Computed values

According to GFN1-xTB (tight binding), Al4PAs3 (space group Pmm2) (-4.5% uniaxial strain along [001]) has a volume of 21.3 Å³ per atom.

According to PET-MAD-S 1.6 (machine-learned potential), Hf2N2S (space group No. 194) has an elastic constant C44 of 58.01 GPa, a Poisson's ratio (Hill average) of 0.337, a longitudinal speed of sound in a polycrystal of 5.075 km/s, a transverse speed of sound in a polycrystal of 2.517 km/s and an elastic Debye temperature of 347.4 K.

According to SevenNet-l3i5 (machine-learned potential), LiPd5 (space group No. 65) has a volume of 15.1 Å³ per atom.

At the GGA-PBEsol level, MoTiHf2N4 (space group No. 10) shows a density of states within about 0.2 eV of the Fermi level of 0.322 states/eV per atom, a shear modulus (Hill average) of 174.4 GPa, a Young's modulus (Hill average) of 437.4 GPa, a Poisson's ratio (Hill average) of 0.254, a longitudinal speed of sound in a polycrystal of 6.937 km/s and a transverse speed of sound in a polycrystal of 3.982 km/s.

At the GGA-PBEsol level, NaAgCdSnS4 (space group I-4) (remark: without LO-TO splitting) shows a highest zone-center phonon frequency of 337 cm⁻¹.

Measurements on Sr2TiO4 (I4/mmm) find an optical gap of 3.46 eV (from a Tauc plot for an indirect gap, at an unstated temperature, by diffuse reflectance, on a powder). According to HSE, Ruddlesden-Popper Sr2TiO4 (space group I4/mmm) (+1% biaxial strain in the (110) plane) has a theoretical band gap of 3.53 eV.

At the mTASK level, CaMoN2 (space group P63/mmc) (remark: doubtful: the gap is so narrow that the bands may be inverted) shows a mean electron effective mass of 0.44 electron masses.

At the GGA-PBEsol level, HfSn2GeAs4 (space group No. 8) shows a volume of 28.0 Å³ per atom.

According to rev-vdW-DF2, HfSTe (space group P63mc) has a density of states within about 0.2 eV of the Fermi level of 0.198 states/eV per atom.

At the r2SCANh level, Na2FrAsS4 (space group No. 121) shows a theoretical band gap of 3.15 eV.

According to rVV10, C2F6S (space group P21/m) (at 4 GPa) has a theoretical smallest direct gap of 4.158 eV.

According to HSE, Ir2CuZn3 (space group Cmmm) (on the lattice of Ir2AuZn3) has a lowest optical phonon at the zone centre (negative if imaginary) of 53.20 cm⁻¹.

At the HSE level, ordered Be2Zr0.5Ti0.5 (space group No. 71) (biaxial ε∥ = -1%, (001) plane) shows a density of states within about 0.2 eV of the Fermi level of 0.360 states/eV per atom, an energy relative to the unstrained cell of 2.377 meV/atom and a mean in-plane stress, positive in tension of -3.152 GPa.

According to r2SCAN+rVV10, Al2Pt4TiSc (space group No. 123) (at the lattice parameters of ScTiNi4Al2) has a density of states within about 0.2 eV of the Fermi level of 0.516 states/eV per atom.

According to optB88-vdW, NbS (space group No. 187) has a formation energy of -1.15 eV per atom.

At the GGA-PBEsol level, NbHf2C3 (space group No. 164) (uniaxially strained by +0.8% along [0001]) shows a lowest optical phonon at the zone centre (negative if imaginary) of 119.3 cm⁻¹.

At the r²SCAN level, BaScSe2 (space group R-3m) (remark: doubtful) shows a resistivity times mean free path, ρλ (along c) of 20.70 10⁻¹⁶ Ω m².

According to rVV10, NbZrHfTe6 (space group No. 156) (biaxial ε∥ = +1.6%, (0001) plane) has a volume of 30.7 Å³ per atom.

At the SevenNet-l3i5 (machine-learned potential) level, Mg2PbSiAs4 (space group I-4) shows a bulk modulus of 50 GPa.

At the GGA-PBEsol level, omega-phase Ti (remark: without LO-TO splitting) shows a highest zone-center phonon frequency of 224 cm⁻¹.

According to PET-OMat-S (machine-learned potential), ZnCaC2N4 (space group No. 166) (superlattice with 1/1 periodicity) has a volume of 12.9 Å³ per atom.

At the PET-MAD-S 1.6 (machine-learned potential) level, Ti2SiN (space group P63/mmc) (remark: without LO-TO splitting) shows a highest zone-center phonon frequency of 560 cm⁻¹.

At the HSE level, CoAgCuBr4 (space group No. 82) shows a formation energy of -0.78 eV per atom.

At the PET-OMAD-S (machine-learned potential) level, Hf3CN2 (space group No. 189) shows an elastic constant C44 of 46.56 GPa, a Poisson's ratio (Hill average) of 0.308, a longitudinal speed of sound in a polycrystal of 5.300 km/s, a transverse speed of sound in a polycrystal of 2.793 km/s and an elastic Debye temperature of 405.9 K.